Simulation summary

Crystal & Symmetry & System & observed & Theory & Result \\
\hline
InScO3 & P63/mmc & +1% biaxial strain in the (0001) plane, other dimensions held & - & DFT-PBE & computed VBM–CBM gap 2.29 eV \\
InGaAsSb & Pmm2 & at 2 GPa & - & DFT-PBE & V/N 23.1 Å³ per atom \\
AgTaP2 & R-3m & - & - & PET-OMat-S (machine-learned potential) & V/N 17.3 Å³ per atom \\
ordered Sn0.4Si0.6 & #44 & - & - & DFT-r2SCAN & mass density 4.184 g/cm3; average nearest-neighbour interatomic distance 2.517 Å; a-axis length 4.137 Å; cell parameter along the b axis 4.167 Å; c-axis length 29.62 Å; average Sn-site bond length (4 nearest neighbors) 2.625 Å \\
Bi2Se2Te & - & two-dimensional structure, in-plane strain: -2%, biaxial & - & MACE-MPA-0+D3(BJ) (machine-learned potential) & elastic strain energy 5.816 meV/atom; mean in-plane stress (σxx + σyy)/2 (negative in compression) -1.570 N/m \\
SrCaRu2O6 & #121 & (001) in-plane biaxial strain of +1% & - & SevenNet-l3i5 (machine-learned potential) & V/N 12.3 Å³ per atom \\
Zr3Al3C5 & #194 & - & a = 3.347, c = 27.642 Å (powder, X-ray diffraction), density 5.02 g/cm³ (ceramic) & DFT-PBE & a-axis length 3.356 Å; c-axis length 27.69 Å; mass density 5.098 g/cm3; average nearest-neighbour interatomic distance 2.150 Å; distance from carbon to the closest atom in its first coordination shell 1.938 Å; longest C–neighbour distance in the first coordination sphere 2.381 Å \\
ordered Ge0.25Si0.75 & #25 & under 1 GPa & - & DFT-PBEsol & orientationally averaged effective hole mass (harmonic average) 0.186 mₑ \\